First-principles data

| compound | symmetry | system | theory | remark | result | experiment |
|---|---|---|---|---|---|---|
| orthorhombic NiGe | Pnma | -2% biaxial strain in the (001) plane | DFT-PBEsol | - | longest Ge bond length in the first coordination shell 2.496 Å; strain perpendicular to the (001) plane 2.708 % | - |
| cubic SnTe | - | -2% (110) biaxial strain | revPBE | - | volume per atom 33 Å³ per atom | unstrained SnTe (Fm-3m): volume = 31.11 Å³/atom (diffraction) |
| ordered Hf₀.₇₅Zr₀.₂₅O₂ | #111 | -3.6% (001) biaxial strain | DFT (LDA) | - | lowest optical phonon frequency at Γ (imaginary shown as negative) 101.4 cm⁻¹ | - |
| Ta3NbN4O4 | Cm | +2% biaxial strain in the (001) plane | MACE-MPA-0 (machine-learned potential) | - | strain-induced change in total energy 12.55 meV atom⁻¹; average in-plane stress (σxx + σyy)/2 (tensile > 0) 7.130 GPa | - |
| Sr₂Ge₂As₃Cl₃ | #8 | - | DFT-PBE | - | mean radius of the first coordination shell around the germanium site 2.869 Å | - |
| Cu₄Ag₂Ni | #107 | under 4 GPa pressure | DFT-PBEsol | - | volume per atom 12 Å³ per atom | - |
| InSc₆N₇ | #166 | +4.5% equibiaxial strain in (0001), other strain components zero | DFT-PBEsol | doubtful | strain-induced change in total energy 67.73 meV atom⁻¹ | - |
| Ti₂CSi | #59 | - | LAK | - | calculated energy gap 0.0 eV | - |
| Sn₃P₄ | #176 | - | DFT-PBE | - | formation enthalpy 0.3 eV/atom | - |
| VTiBa₂S₆ | #164 | -2% (0001) biaxial strain | DFT-PBE | - | maximum spin magnetic moment on a single atom 0.313 Bohr magnetons; strain-induced change in total energy 6.511 meV atom⁻¹; average in-plane stress (σxx + σyy)/2 (tensile > 0) -2.318 GPa | - |
| Cu₃Ni₂Co | #47 | uniaxial [010] strain of -3% | LDA (VWN) | - | electronic density of states near the Fermi level (within about 0.2 eV) 0.849 states/eV per atom; near-EF spin polarization -57.35 %; maximum spin magnetic moment on a single atom 1.706 Bohr magnetons | - |
| Al₂GaIn₂P₅ | #160 | uniaxial [11̄00] strain of +2.4% | DFT-r2SCAN | - | εs 11 | - |
| β-CrPO4 | Cmcm | +3% biaxial strain in the (001) plane | DFT-r2SCAN | not the ground state; doubtful | strain-induced change in total energy 17.38 meV atom⁻¹ | - |
| BiMn₂Cl | #99 | - | HSEsol | - | net spin moment 0.0 μ_B/atom | - |
| ordered Sn₀.₁₂₅Ge₀.₁₂₅Si₀.₇₅ | #38 | - | DFT-r2SCAN | - | longest Sn bond length in the first coordination shell 2.537 Å | - |
| ordered Sc₀.₅Al₀.₅N | #187 | - | DFT-r2SCAN | - | CBM effective mass 0.58 mₑ | - |
| ZrHfBa₂O₆ | #225 | - | DFT-r2SCAN | - | CBM effective mass 0.49 mₑ | - |
| LuYLa₂O₆ | #156 | - | revPBE | - | calculated energy gap 3.4 eV | - |
| SnSi₃CGe₃ | #38 | uniaxial [010] strain of -2% | DFT-PBEsol | - | volume per atom 18 Å³ per atom | - |
| magnetite (Fe3O4) | Fd-3m | at 2 GPa | DFT-PBEsol | - | net spin moment 0.6 μ_B/atom | Fe3O4 (Fd-3m) at ambient pressure: saturation moment per atom = 0.6 μB (0 K) |
| ScGeSbTe₄ | #119 | +0.75% (001) biaxial strain | DFT-PBE | - | strain perpendicular to the (001) plane -0.117 % | - |
| HfGeZr₂O₈ | #1 | uniaxial [100] strain of +1.5% | DFT-PBE | - | volume per atom 12 Å³ per atom | - |
| ordered InP₀.₂₅As₀.₇₅ | #38 | - | DFT-PBEsol | without LO-TO splitting | highest-frequency Γ mode without LO–TO splitting 294 cm⁻¹ | - |
| AuAg | P-6m2 | - | DFT-PBE | - | formation enthalpy 0.0 eV/atom | Ag0.5Au0.5 (alloy, Fm-3m): formation enthalpy = -0.95 kcal/mol, or -0.0412 eV/atom (solid solution) |